DFT results

AM05 gives TaTi2InB (space group P4/mmm, tetragonal) a V/N of 15.9 Å^3/atom.
DFT-PBEsol gives ScAlTa2O8 (space group Imm2) a V/N of 11.1 Å^3/atom.
r2SCAN+rVV10 gives germanium(IV) oxide (space group P21/c, monoclinic) a V/N of 14.0 Å^3/atom. In experiments on GeO2 (P42/mnm), the volume is 9.26 Å³/atom (diffraction).
DFT-PBEsol gives LaNiCuGa (space group R3m, rhombohedral) (+3% axial strain in the [1-100] direction) a V/N of 18.5 Å^3/atom.
DFT-PBEsol predicts that IrAu2 (space group I4/mmm, tetragonal) has a V/N of 16.0 Å^3/atom.
DFT-PBEsol gives Mo4AuC2As (space group P-6m2, hexagonal) a V/N of 13.4 Å^3/atom.
Stillinger-Weber (force field) predicts that Cd3Zn3S2Te4 (space group Cm) has a V/N of 27.9 Å^3/atom.
HSEsol predicts that Rb2NaInI4 (space group P2/m, monoclinic) has a V/N of 42.7 Å^3/atom.
DFT-r2SCAN predicts that TiWNi2Zn2 (space group P-3m1) has a V/N of 13.0 Å^3/atom.
r2SCAN+rVV10 predicts that Pt2RhAl (space group P4/mmm, tetragonal) has a V/N of 14.2 Å^3/atom.
optPBE-vdW gives NbRhSb (space group F-43m) a V/N of 20.2 Å^3/atom.
WC gives IrSn2 (space group Fm-3m, cubic) a V/N of 21.4 Å^3/atom. When it is measured, the volume is 21.22 Å³/atom (diffraction).